{"compound": "tetragonal AlBiO2Te", "space_group": "I4mm, No. 107", "method": "DFT-PBE", "density ρ [g/cc]": 6.630, "nearest-neighbor distance averaged over all atoms [angstrom]": 2.276, "a-axis lattice constant [angstrom]": 3.798, "length of lattice vector c [angstrom]": 13.74, "mean distance between the aluminum site and the 4 closest atoms [angstrom]": 1.904}
{"compound": "trigonal magnesium germanium nitride", "space_group": "P3m1, No. 156", "system": "at 12 GPa", "method": "GW (G0W0 from PBE)", "calculated E_g^dir [eV]": 1.905, "experiment": "MgGeN2 (Pna21): band gap 4.28 eV (film, optical transmittance)"}
{"compound": "RbMnZrF7", "space_group": "Cmcm", "method": "PBE+U", "net magnetic moment μ [Bohr magnetons per atom]": 0.50}
{"compound": "cubic RuTiAl2", "space_group": "Fm-3m, No. 225", "method": "DFT-PBE", "DOS within ~0.2 eV of E_F [states/eV per atom]": 0.986, "average v_F [10⁵ m/s]": 2.512, "spin polarization ratio near the Fermi energy [%]": 61.74, "max. atomic spin moment m_s [Bohr magnetons]": 0.349}
{"compound": "tetragonal SrAgSeH", "space_group": "P4/nmm, No. 129", "method": "DFT-PBE", "CBM effective mass [m₀]": 0.19}
{"compound": "hexagonal ordered Ge0.5Si0.5O2", "space_group": "P-6m2, No. 187", "method": "DFT (r2SCAN)", "calculated electronic band gap [eV]": 4.95}
{"compound": "trigonal tellurium", "space_group": "P3221, No. 154", "system": "+2.4% uniaxial strain along [0001]", "method": "rev-vdW-DF2", "lowest Γ-point phonon frequency excluding acoustic modes (imaginary reported as negative) [cm⁻¹]": 76.15}
{"compound": "tetragonal ZnPb3O4", "space_group": "I4mm, No. 107", "method": "MACE-MPA-0+D3(BJ) (machine-learned potential)", "volume per atom [Å³/atom]": 18.7}
{"compound": "β-silicon nitride", "system": "-1% biaxial strain in the (0001) plane", "method": "PET-OMat-S+D3(BJ) (machine-learned potential)", "volume per atom [Å³/atom]": 10.3, "experiment": "unstrained Si3N4 (P63/m): volume 10.39 Å³/atom (200 K, diffraction)"}
{"compound": "monoclinic Ti2IrRuSi4", "space_group": "Pm, No. 6", "method": "r2SCAN+rVV10", "remark": "doubtful: it includes the strain energy of another functional's geometry", "heat of formation [eV atom⁻¹]": -0.56}
{"compound": "Ca3HfCAs2", "space_group": "P-6m2", "method": "DFT-PBEsol", "volume per atom [Å³/atom]": 23.5}
{"compound": "rhombohedral cesium germanium iodide", "system": "-1% biaxial strain in the (11-20) plane", "method": "DFT-PBEsol", "remark": "doubtful", "static dielectric constant": 23.1}